According to r2SCANh, InMo3Se3 in P63/m, no. 176 has a volume of 22.8 Å³ per atom.
At the a hybrid's calculation of manganese's light (HSE06 ΔSCF on r2SCAN+U's structure, scaled to measurement) level, Cd2Cl6Sr in P-31m, no. 162 shows an energy of Mn²⁺'s emission of 2.026 eV.
According to r2SCAN, pyroxene-type BiGaO3 has a formation energy of -1.67 eV per atom.
At the r2SCAN level, TeZr2 in C2/m, no. 12 shows a volume of 25.2 Å³ per atom.
According to r2SCAN+rVV10, AgGa2Li in P4/mmm, no. 123 has an elongation of the equilibrium shape of 1.05, a flatness of the equilibrium shape of 1, a share of the equilibrium shape on its main form of face of 58 %, a mean surface energy of the equilibrium shape of 0.858 J/m², a formation energy of a 5 nm particle of -0.050 eV per atom and a sphericity of the equilibrium shape of 0.94.
At the r2SCAN+U, scaled to measurement level, inverse spinel magnesium orthostannate in Imma, no. 74 shows an energy of Mn²⁺'s emission from r2SCAN+U of 2.57 eV.
According to r2SCAN, FePTi (11-21) in P-62m, no. 189 has an adsorption energy of H by r2SCAN of -1.05 eV, an adsorption energy of N by r2SCAN of -1.77 eV and an adsorption energy of H less that of N by r2SCAN of 0.71 eV.
At the PBEsol level, Al4Nb2Sc (103) in I4/mmm, no. 139 shows a surface energy of 2.07 J/m².
At the r2SCAN level, Lu3Pt4 (11-20) in R-3, no. 148 shows a surface energy of 1.40 J/m².
At the r2SCAN level, gamma-TiAl in P4/mmm shows a bulk modulus of 115 GPa. As measured, TiAl (γ, P4/mmm) has a bulk modulus of 111 GPa.
According to r2SCAN, O6Ti2Zr in P1, no. 1 has a density of 4.79 g/cm³, an energy above competing phases of 32 meV/atom and a cohesive energy of 7.00 eV/atom. Experimentally, O6Ti2Zr (srilankite, Pbcn) has a density of 4.77 g/cm³.
According to r2SCAN, HfMn6Si6 in P6/mmm has a shear modulus of 133 GPa and a Young's modulus of 320 GPa.
According to r2SCAN+rVV10, Au3In20MoSe32 in Cm, no. 8 has a density of 5.85 g/cm³, an energy above competing phases of 86 meV/atom, a cohesive energy of 3.36 eV/atom and a states at Fermi level of 0.00 per eV per atom.
According to r2SCAN+rVV10, Mg3MoO6 (11-20) in R-3, no. 148 (remark: from the mean of two faces 0.6 eV apart; about 0.7 eV less on a face of like energy) has a semilocal ionisation energy of 6.80 eV and a semilocal electron affinity of 3.98 eV.
According to r2SCAN+rVV10, a neutral oxygen vacancy in Ba4LaO5 in I4, no. 79 has a change of the net moment by a vacancy of 0.00 μB.
According to r2SCAN, Ti3InO in Cmcm has a volume of 14.9 Å³ per atom.
At the r2SCAN level, H2NTi8 in P-3m1, no. 164 shows a volume of 13.5 Å³ per atom.
At the an optimally tuned hybrid (PBE-based) level, Ge2KN3 in Cmc21, no. 36 shows a tuned share of exact exchange at short range of 21.9 % and a spread of the Wannier function that it's tuned on of 1.64 Å².
At the r2SCAN level, Be3Se4Zn (102) in I-42m, no. 121 shows an ionization energy of 6.18 eV.
At the r2SCAN+rVV10 level, AgUF6 in P42/mcm shows a bulk modulus of 45 GPa.
According to HSE06, Ba7BiNb4O24V4 in P1, no. 1 has a largest atomic moment of 2.03 μB, a magnetisation of 0.11 T and a lead of parallel spins over the best other order of -15 meV per magnetic atom.
According to r2SCAN+rVV10, AlOs (211) in Pm-3m, no. 221 has a work function of 5.06 eV.
At the an independent-particle absorption spectrum (r2SCAN, shifted to HSE06's gap) level, Ca2N3P in Cmce, no. 64 (gap: HSE06, wavelength: 589, thickness: 500) shows a theoretical height of the onset of absorption above the band gap of 0.23 eV, a refractive index at 589 nm of 2.19 and a birefringence at 589 nm of 0.085.
At the a Pourbaix diagram (r2SCAN, with tabulated energies of ions and oxides) level, keatite silicon dioxide (pH: 7) shows a driving force to decompose in water at pH 7 and 1.23 V of 0.05 eV per atom, a share of its atoms other than O and H that dissolve or leave as gas at pH 7 and 1.23 V of 100 % and a volume of the solids with oxygen that it turns into at pH 7 and 1.23 V, over its own of 0.0.